DFT-PBEsol predicts that K2MnF4 (I4/mmm) (-1% biaxial strain in the (001) plane) has a max. atomic spin moment ms of 4.043 μ_B, an energy relative to the unstrained structure of 0.846 meV/atom and a ⟨σ∥⟩ (tension positive) of -0.865 GPa. As measured, unstrained K2MnF4 (K2NiF4 type, I4/mmm) has an ordered moment of 4.54 μB (single crystal, for Mn, 4.2 K, neutron scattering).
DFT (r2SCAN) gives SrB2CrO6 (P-1, #2) a max. atomic spin moment ms of 2.150 μ_B.
DFT (r2SCAN) gives MnCr2O4 (manganese(II) chromite) (F-43m, #216) (-1% equibiaxial strain in (001)) a max. atomic spin moment ms of 3.923 μ_B.
PBE+U predicts that Fe2Ag6Na8O9 (P-3, #147) has a max. atomic spin moment ms of 4.150 μ_B.
LDA (VWN) predicts that CrSBr (Pmmn) (-0.8% uniaxial strain along [001]) has a max. atomic spin moment ms of 2.777 μ_B. In experiments on unstrained CrSBr (orthorhombic FeOCl-type, Pmmn), the ordered moment is 3.09 μB (for Cr, 1.8 K, neutron powder diffraction).
DFT (r2SCAN) gives SrMnSbF (P4/nmm) (+1.5% biaxial strain in the (001) plane) a max. atomic spin moment ms of 4.120 μ_B, an energy relative to the unstrained structure of 2.174 meV/atom and a ⟨σ∥⟩ (tension positive) of 1.113 GPa.
PBE+U predicts that trirutile cobalt(II) antimonate has a max. atomic spin moment ms of 2.730 μ_B. Measurements on it find an ordered moment of 3.3 μB (for Co, give or take 0.2, extrapolated to 0 K, by neutron diffraction).
PBE+U gives Sr2NiGaF9 (P21) a max. atomic spin moment ms of 1.830 μ_B.
DFT-PBE gives h-FeLuO3 (P6_3cm, #185) (uniaxial ε_[0001] = -2.4%, ε⊥ = 0) a max. atomic spin moment ms of 3.396 μ_B, an energy relative to the unstrained structure of 5.461 meV/atom and a longitudinal stress in uniaxial tension (+) or compression (−) of -6.354 GPa. As measured, unstrained FeLuO3 (P63cm) has an ordered moment of 2.84 μB (for Fe, 6 K, neutron diffraction).
PBE+U predicts that CoW2YO8 (P2, #3) has a max. atomic spin moment ms of 2.740 μ_B.
HSE03 predicts that layered lithium nickel dioxide (R-3m, #166) has a max. atomic spin moment ms of 1.133 μ_B.
PBE+U predicts that CrYBaO4 (Pnma, #62) has a max. atomic spin moment ms of 2.860 μ_B.
DFT (r2SCAN) gives H4MnO2BrCl (Cm) (+1.5% uniaxial strain along [010]) a max. atomic spin moment ms of 4.562 μ_B.
PBEsol+U gives corundum-type chromium sesquioxide (+0.5% equibiaxial strain in (0001)) a max. atomic spin moment ms of 2.932 μ_B. Experimentally, unstrained Cr2O3 (corundum, R-3c) has an ordered moment of 2.8 μB (for Cr, neutron diffraction).
PBE+U gives FeMgF4 (Cmmm, #65) (-1.5% uniaxial strain parallel to [001]) a max. atomic spin moment ms of 3.814 μ_B, an energy relative to the unstrained structure of 1.075 meV/atom and a longitudinal stress in uniaxial tension (+) or compression (−) of -1.717 GPa.
rSCAN gives K3CoF6 (Fm-3m) (+4.5% biaxial strain in the (001) plane) a max. atomic spin moment ms of 3.239 μ_B.
LAK predicts that pyrophanite (MnTiO3) (R-3) has a max. atomic spin moment ms of 4.475 μ_B. In experiments on MnTiO3 (R-3), the ordered moment is 4.529 μB (for Mn, 5 K, neutron powder diffraction).
DFT (r2SCAN) predicts that MnYNa2F7 (Imma, #74) has a max. atomic spin moment ms of 4.600 μ_B.
DFT (LDA) gives CdCl2-type NiCl2 (R-3m) (at 4.5 GPa) a max. atomic spin moment ms of 1.335 μ_B. As measured, NiCl2 (R-3m) at ambient pressure has an ordered moment of 2.11 μB (for Ni).
HSE03 predicts that Li2MnF6 (lithium hexafluoromanganate(IV)) (P4_2/mnm, #136) has a max. atomic spin moment ms of 2.879 μ_B.
DFT (r2SCAN) predicts that NaGdSSe (R3m) (+3% biaxial strain in the (0001) plane) has a max. atomic spin moment ms of 6.767 μ_B.
hybrid DFT (HSE06) gives alpha-manganous sulfide (lattice parameters set to MnSe values) a max. atomic spin moment ms of 4.470 μ_B. As measured, unstrained MnS (α, Fm-3m) has an ordered moment of 5 μB (for Mn, low temperature, neutron diffraction).
PBE+U gives CoAg2F4 (Pbam, #55) a max. atomic spin moment ms of 2.790 μ_B.
PBE+U gives Mn6SbFeO12 (Cm) a max. atomic spin moment ms of 4.300 μ_B.
PBE+U gives Gd3WB6Si (Cmcm) a max. atomic spin moment ms of 6.940 μ_B.
hybrid DFT (HSE06) predicts that MnPtTe2 (Pmma) has a max. atomic spin moment ms of 4.031 μ_B.
WC predicts that VCuI2F (C2/m) (remark: doubtful: differences from other cells or methods may come from unequal k-meshes, smearings or other settings) has a max. atomic spin moment ms of 2.552 μ_B.
PBE+U gives Co3Mn9O16 (P-4m2, #115) a max. atomic spin moment ms of 4.540 μ_B.
hybrid DFT (HSE06) gives VNaOH3 (P-1, #2) (lattice parameters set to NaNbOH3 values) a max. atomic spin moment ms of 0.782 μ_B.
DFT (r2SCAN) predicts that Mn4O3F9 (C2, #5) has a max. atomic spin moment ms of 3.560 μ_B.
DFT-PBEsol gives InCrBr3 (P21/c) a max. atomic spin moment ms of 3.629 μ_B.
PBE+U gives MgFeZn8O10 (P1) a max. atomic spin moment ms of 3.720 μ_B.